Compound, Symmetry, Functional, Remark, Result, expt.
chalcopyrite copper aluminum ditelluride, -, vdW-DF2, -, formation energy per atom -0.5 eV per atom, -
FeB-type thorium monosilicide, -, optB86b-vdW, -, average volume per atom 24 A^3/atom, volume = 24.08 Å³/atom (diffraction)
galena (PbS), Fm-3m, PBE0, "of the electrons alone, at long wavelengths", RI 3.54; Δn 0.000, refractive index = 3.88 (at 413.3 nm)
rock-salt PbTe, Fm-3m, r²SCAN+D3, -, longitudinal wave velocity vl 3.14 km/s; transverse sound velocity vt 1.84 km/s; Debye temperature θD 178 K, "longitudinal speed of sound = 2910 m/s (rock-salt, ultrasonic), transverse speed of sound = 1600 m/s, or 1.6 km/s (NaCl type), Debye temperature = 125 K (cubic, single crystal)"
chalcopyrite cadmium tin arsenide, -, HSE06, -, isotropic modulus of rigidity 26.9 GPa; effective isotropic Young modulus Y 69.3 GPa; ν_iso 0.290; C11 78.8 GPa; C12 42.8 GPa; C13 43.4 GPa, Young's modulus = 75 GPa
rock-salt EuTe, Fm-3m, r²SCAN+D3, -, isotropic modulus of rigidity 26.5 GPa; effective isotropic Young modulus Y 64.3 GPa; ν_iso 0.212; C11 102 GPa; C12 4.7 GPa; C13 4.7 GPa, "C11 = 93.6 GPa (77.6 K), C12 = 6.7 GPa (77.6 K)"
Eu9MgB20O41S2, P63/m, "PBEsol, Reuss's bound at 300 K, on the crystal relaxed again in that", -, incompressibility 125 GPa, -
chalcopyrite zinc tin phosphide, "I-42d, tetragonal", r²SCANh, -, C33 118 GPa; C44 58.2 GPa; C66 57.6 GPa, -